First-principles data

formula  symmetry  case  measured  theory  computed direct gap Eg,dir [eV]
cubic potassium metatantalate  -  ε_biax = +1.2% in the (001) plane  unstrained KTaO3 (Pm-3m): smallest direct gap 4.15 eV (295 K, spectroscopic ellipsometry)  PBE0@PBE  5.140
trigonal GeSi7  No. 156  -  -  HSE06  1.539
B1 magnesium monoxide  -  (111) plane strained biaxially by +2%, remaining dimensions unchanged  unstrained MgO (Fm-3m): band gap 7.7 eV (approximate)  GW (G0W0 from PBE)  6.595
akimotoite (magnesium metasilicate)  -  under 12 GPa pressure  MgSiO3 (enstatite, Pbca) at ambient pressure: band gap 8.8 eV (300 K, normal-incidence specular reflectance)  BLYP  7.029
defect chalcopyrite cadmium selenogallate  -  -  smallest direct gap 2.5 eV (photoconductivity)  PBE0@PBE  2.969
trigonal ScGaN2  No. 156  ε_biax = +2% in the (0001) plane  -  B3LYP  3.376
trigonal Al3PAs2  No. 156  ε_biax = -2% in the (10-10) plane  -  HSE06+D3(BJ)  2.906
alpha-germanium(II) telluride  No. 160  (0001) plane strained biaxially by +1.5%, remaining dimensions unchanged  -  rSCAN  0.895
wurtzite boron monophosphide  -  ε_biax = +2.4% in the (11-20) plane  BP (F-43m): smallest direct gap 4.25 eV (film, photo- and electroreflectance)  PBE  2.438
AlH3  R-3c  -  optical gap 3.72 eV (powder, UV-vis diffuse reflectance absorption edge)  LDA  2.516
ScInN2  R3m  -  -  r2SCAN  1.739
w-boron nitride  -  -  BN (hexagonal (layered), P63/mmc): smallest direct gap 6.42 eV (film, 300 K, photocurrent excitation spectroscopy)  PBE  8.241